Calculated properties

When Ca2MgPd4Sb3 in P-4m2, no. 115 is calculated with DFT-r2SCAN, the unscreened Drude plasma energy is 4.15 eV, the lowest of the three principal unscreened plasma energies is 3.99 eV, the first (lowest) plasmon energy is 13.29 eV, the plasmonic FOM (−Re ε/Im ε) at 633 nm is 0.60, the percentage of solar radiation absorbed by an opaque slab is 43 % and the T_lum (film thickness 10 nm) is 50 %.
When Tl2AcBiS4 in P2/m is calculated with r2SCAN shifted to the HSE06 gap + spin-orbit coupling, the refractive index for 589 nm light polarised at an angle of 39° to the a-axis is 3.74, the principal refractive index at 589 nm (axis inclined 21° to c) is 3.84 and the refractive index along the b axis at 589 nm is 3.88.
When KAuNpS3 in Cmcm, no. 63 is calculated with r2SCAN+rVV10, the density-of-states mass of conduction electrons is 7.2 m₀, the effective conduction band density of states (300 K) is 4.8e+20 cm⁻³, the splitting between the lowest CB and the next like-spin CB is 0.00 eV, the hole effective mass is 3.5 m₀, the m_h* (DOS) is 5.3 m₀ and the N_v at 300 K is 3e+20 cm⁻³.
We ran DFT-HSE06 on PbAt2 in P6_3mc, no. 186 and found that its theoretical direct gap E_g^dir is 2.10 eV, its theoretical band gap including spin-orbit coupling is 0.75 eV and its theoretical direct gap E_g,dir with spin-orbit coupling included is 0.75 eV.
When Cd2PbAs2 in P-3m1 is calculated with r2SCAN+rVV10, the atomic volume is 25.0 Å^3/atom.
We ran DFT-r2SCAN on Ca8IrPt2 in Cm, no. 8 and found that its ρ × λ (worst axis) is 54.4 ×10⁻¹⁶ Ω m².
We ran DFT-r2SCAN on SrGeSeO6 in P-31c, no. 163 and found that its atomic volume is 12.6 Å^3/atom.
We ran DFT-r2SCAN on La5O4(TeO3)2Br3 in C2/m, no. 12 and found that its n(Te 5p) per atom summed over filled states is 1.9, its barycentre of the filled part of the Te 5p band referenced to the valence band edge E_v is -4.06 eV, its n(Br 4p) per atom summed over filled states is 5.5, its barycentre of the filled part of the Br 4p band referenced to the valence band edge E_v is -0.89 eV, its n(O 2p) per atom summed over filled states is 4.8 and its barycentre of the filled part of the O 2p band referenced to the valence band edge E_v is -1.76 eV.
We ran r2SCAN+U on BiCoFeO5 in Pbam, no. 55 and found that its density of states at the Fermi level is 0.17 per eV per atom.
We ran DFT-r2SCAN on the 119Sn Mössbauer spectrum of Au4SnSb in C2/m and found that its Sn Mössbauer isomer shift with respect to CaSnO3 or SnO2 is 2.54 mm/s, its quadrupole splitting (QS) at the Sn site is -0.74 mm/s, its V_zz(Sn) is 8.88 ×10²¹ V/m² and its quadrupole asymmetry parameter for tin is 0.21.
When Co3TeO6 (R3) is measured, the ordered moment is 2.87 μB (for Co, 1.5 K, neutron powder diffraction). When Co3TeO6 in R3 is calculated with r2SCAN+U, the largest sphere-integrated spin magnetisation is 2.59 μB.
We ran DFT-r2SCAN on Ti4Ir3Zn in Fmmm, no. 69 and found that its V_zz(Ti) is 1.14 ×10²¹ V/m², its quadrupole asymmetry parameter for titanium is 0.31, its unsigned quadrupole coupling constant (QCC) of Ti is 6.83 MHz, its highest ν_NQR(Ti) is 1.45 MHz, its V_zz(Zn) is -2.16 ×10²¹ V/m² and its quadrupole asymmetry parameter for zinc is 0.67.
We ran DFT-r2SCAN on SrSnGe in P3m1, no. 156 and found that its Re ε_r at 633 nm wavelength is 22 and its ε_2 at 633 nm is 18.
We ran r2SCAN+rVV10 on RaH2Br4 in Fdd2, no. 43 and found that its atomic volume is 27.4 Å^3/atom.
We ran DFT-r2SCAN on La2MgPd4P3 in P-4m2, no. 115 and found that its lightness in the CIE L*a*b* color space is 71, its CIELAB red-green coordinate a* is 3, its b* value is -2 and its chroma C* is 4.
When RbFeP2O7 in P2_1/c, no. 14 is calculated with r2SCAN+U, the second-order elastic constant C11 is 90.0 GPa, the second-order elastic constant C12 is 33.6 GPa, the second-order elastic constant C13 is 34.6 GPa, the second-order elastic constant C22 is 116 GPa, the second-order elastic constant C23 is 36.8 GPa and the second-order elastic constant C33 is 135 GPa.